Calculated properties

When cubic Co1 O6 Sr2 W1 [Fm-3m] (+0.8% biaxial strain in the (001) plane) is calculated with GGA-PBEsol, the net moment is 0.30 μB/atom.

When Ta$_{3}$NbFe$_{4}$Co$_{4}$Ga$_{4}$ [P-43m] (pressurized to 6 GPa) is calculated with GGA-PBEsol, the net moment is 0.25 μB/atom.

We ran r²SCAN on scandium chromium germanide (ScCr$_{2}$Ge$_{2}$) [I4/mmm] (-1.5% isotropic strain within the (001) plane) and found that its net moment is 0.00 μB/atom.

We ran LDA on CsTiI3 [P63/mmc] (+2% biaxial strain in the (10-10) plane) and found that its net moment is 0.28 μB/atom.

We ran GGA-PBEsol on intermetallic Ni$_{5}$Cu [P-6m2] (+0.75% isotropic strain within the (0001) plane) and found that its net moment is 0.47 μB/atom.

We ran v2-sregTM on intermetallic Y$_{2}$CoPt [P4/mmm] and found that its net moment is 0.18 μB/atom.

We ran GGA-PBEsol on GdCuSTe [R-3m] and found that its net moment is 1.75 μB/atom.

When intermetallic Co$_{3}$Pt$_{2}$PdNi$_{2}$ [Pmmm] (uniaxial strain ∥ [001]: +2.4%) is calculated with rSCAN, the net moment is 1.10 μB/atom.

When iron nickel silicide (Fe$_{2}$Ni$_{9}$Si) [P4/mmm] is calculated with HSE, the net moment is 1.16 μB/atom.

When manganese cobalt germanide (Mn$_{3}$Co$_{4}$Ge) [Cmcm] is calculated with GGA-PBEsol (remark: doubtful: it relaxed to a cell whose proportions differ from the given one's by over 8%), the net moment is 1.62 μB/atom.

When LiVPO$_{5}$ [C2/m] is calculated with revTPSS, the net moment is 0.12 μB/atom.

When intermetallic Co$_{3}$CuAl$_{4}$ [P3m1] is calculated with HISS, the net moment is 0.63 μB/atom.

When intermetallic PtNi$_{6}$Au [P4/mmm] (-2.25% isotropic strain within the (001) plane) is calculated with r²SCAN, the net moment is 0.59 μB/atom.

We ran HISS on intermetallic MoCoPt$_{2}$ [Pmm2] (↑↓↑↓ spin order) and found that its net moment is 0.00 μB/atom.

When Mn$_{2}$SiGe [P2$_{1}$] (+1.6% isotropic strain within the (001) plane) is calculated with LDA, the net moment is 0.46 μB/atom. When unstrained MnSi0.5Ge0.5 (alloy, B20 cubic chiral, P213) is measured, the saturation moment per atom is 0.5 μB (high-field magnetization).

We ran r²SCAN on americium chloride (AmCl$_{3}$) [P6$_{3}$/m] and found that its net moment is 1.50 μB/atom.

We ran BEEF-vdW on intermetallic Mn$_{4}$FeNi$_{3}$ [Pmmm] and found that its net moment is 2.10 μB/atom.

We ran LDA on manganese platinum antimonide (MnPt$_{5}$Sb) [P4/mmm] (in the unit cell of MnCu$_{5}$Sb) and found that its net moment is 0.51 μB/atom.

When Mn$_{2}$GeBr$_{6}$ [P-31m] (P-31m site ordering, fraction of unlike pairs = 67%) is calculated with r²SCAN, the net moment is 1.11 μB/atom.

We ran optB88-vdW on ZrTaTi$_{2}$V$_{2}$Ru$_{2}$ [P-4m2] and found that its net moment is 0.00 μB/atom.

When intermetallic UAuCu$_{4}$ [F-43m] (uniaxial strain ∥ [001]: +1.6%) is calculated with HSE (remark: not the ground state), the net moment is 0.35 μB/atom.

When VF4 [P21/c] (spins alternating (001) planes) is calculated with TPSSh, the net moment is 0.00 μB/atom.

When intermetallic PdRu$_{6}$Sn$_{4}$ [P3m1] (pressurized to 3 GPa) is calculated with r²SCAN, the net moment is 0.34 μB/atom.

We ran r²SCAN on intermetallic UPt$_{2}$ [Cmcm] and found that its net moment is 0.64 μB/atom.

We ran LDA+SOC on Ti2CoAl5 [P4/mmm] (at 3 GPa) and found that its net moment is 0.04 μB/atom.

We ran OFR2 on intermetallic NbCo$_{3}$NiAg [R3m] and found that its net moment is 0.52 μB/atom.

We ran LDA on intermetallic Co$_{4}$Pt$_{3}$ [I4/mmm] and found that its net moment is 1.10 μB/atom.

We ran GGA-PBEsol on intermetallic MnFe$_{4}$Pt$_{3}$ [Pm] and found that its net moment is 0.00 μB/atom.

We ran GGA-PBEsol on Ag5Mn2Sb [I4mm] and found that its net moment is 0.00 μB/atom.

When intermetallic Ti$_{2}$Cu$_{3}$ [P4/nmm] (+1.2% isotropic strain within the (001) plane) is calculated with r2SCAN+D3(BJ), the net moment is 0.07 μB/atom.

We ran HSE on LaFeO3 [Imma] and found that its net moment is 0.00 μB/atom. Measurements on LaFeO3 (orthorhombic perovskite, Pnma) find a saturation moment per atom of 0.0088 μB (single crystal, in a saturating field, weak ferromagnetic moment of canted antiferromagnet, bulk).

We ran GGA-PBEsol on antiperovskite Co$_{4}$N (+0.75% isotropic strain within the (001) plane) and found that its net moment is 1.25 μB/atom.